Calculated properties

crystal	space group	system	measured	functional	remark	result
hexagonal LiO	-	-0.8% uniaxial strain along [11-20]	unstrained LiO (P63/mmc): optical gap 3.0 eV (powder, 295 K, UV/Vis diffuse reflectance)	GLLB-SC	-	theoretical minimum direct band gap 4.186 eV
Mg3CdZn2O6	#156	-1% uniaxial strain along [11-20]	-	DFT (PBE)	-	directionally averaged hole effective mass (harmonic mean) 0.828 m₀; elastic strain energy 0.465 meV per atom; stress along the uniaxial loading direction (positive for tension) -1.093 GPa
Fe3Co2Mn	#123	on the lattice of Fe3Co2Pt	-	DFT-LDA	-	total magnetic moment per atom 2.36 μ_B/atom
BaPtSb	#187	-	-	DFT (r2SCAN)	-	minimum optical phonon frequency ω_min at the Γ point (imaginary modes negative) 55.12 cm-1
cubic perovskite PbHfO3	-	started as Pmmm	-	AM05	doubtful: it includes the strain energy of another functional's geometry	total-energy difference E − E_Pm-3m -0.01 meV per atom
MnCdPI	#156	-	-	DFT (PBEsol)	doubtful: it includes the strain energy of another functional's geometry	E_form -0.04 eV atom⁻¹
ordered ScGa0.5Al0.5O3	#146	-	-	DFT (PBE)	-	minimum optical phonon frequency ω_min at the Γ point (imaginary modes negative) 180.7 cm-1
K2ReF4Cl2	#123	at 1.5 GPa	-	vdW-DF-cx	-	theoretical band-gap energy 0.00 eV
L21 TiCo2Sn	-	-	ordered moment 1.03 μB (for Co, Moment per Co)	vdW-DF-cx	-	mean Fermi velocity ⟨vF⟩ 2.177 10⁵ m/s; largest atomic spin magnetic moment 0.859 Bohr magnetons
21R-SiC	R3m	+0.8% biaxial strain in the (10-10) plane	-	MEAM (force field)	-	elastic strain energy 1.946 meV per atom; ⟨σ∥⟩ (tension positive) 3.724 GPa
Ca3Zr3In2N2	P-4m2	-	-	DFT (PBEsol)	-	V/N 19.7 Å^3/atom
LiPF6	R-3	+2% biaxial strain in the (0001) plane	-	DFT (PBE)	doubtful	directionally averaged hole effective mass (harmonic mean) 6.513 m₀
ordered ScVGe0.5Si0.5	#99	-	-	DFT (PBE)	-	unit-cell parameter a 3.757 Å; c-axis lattice parameter 7.199 Å; density ρ 4.781 g/cm³; mean nearest-neighbor separation 2.632 Å; minimum first-shell coordination distance d_min of Ge 2.614 Å; longest Ge bond length in the first coordination shell 2.915 Å
CoNiGeSi	#31	-	-	DFT-LDA	-	DOS near EF (about ±0.2 eV) 0.329 states/eV per atom
Cd3ZnN	#221	-	-	PET-OMat-S (machine-learned potential)	without LO-TO splitting	highest optical phonon frequency at Γ 335 cm-1
LuCo6Ge6	P6/mmm	-	-	DFT (PBE)	-	density ρ 9.164 g/cm³; mean nearest-neighbor separation 2.463 Å; unit-cell parameter a 5.078 Å; c-axis lattice parameter 7.826 Å; average distance from the Lu site to its 20 nearest neighbors 3.073 Å
W5Mo2	C2/m	-2.4% biaxial strain in the (010) plane, other dimensions held	-	DFT (PBE)	-	mean nearest-neighbor separation 2.684 Å; minimum first-shell coordination distance d_min of Mo 2.681 Å; longest Mo bond length in the first coordination shell 2.729 Å
ordered LiCd0.5Zn0.5P	#160	-4.5% uniaxial strain along [1-100]	-	DFT (PBE)	-	directionally averaged hole effective mass (harmonic mean) 0.244 m₀; elastic strain energy 12.14 meV per atom; stress along the uniaxial loading direction (positive for tension) -4.925 GPa
Nb2Zr3N5	#166	-	-	DFT (PBE)	-	V/N 11.6 Å^3/atom
Tl	P63/mmc	-	bulk modulus 35.9 GPa (300 K)	DFT (PBEsol)	-	incompressibility 36 GPa
TiTaRu2	#225	-	-	DFT (PBE)	without LO-TO splitting	highest optical phonon frequency at Γ 212 cm-1
KLaNb2O6	#123	-	-	DFT (PBE)	-	DOS near EF (about ±0.2 eV) 0.291 states/eV per atom
BiSbS3	#160	-	-	PBEsol+D3	-	minimum optical phonon frequency ω_min at the Γ point (imaginary modes negative) 56.62 cm-1
Y2SiGeO7	#8	-3% uniaxial strain along [010], other dimensions held	-	DFT (PBEsol)	-	me* 0.48 m₀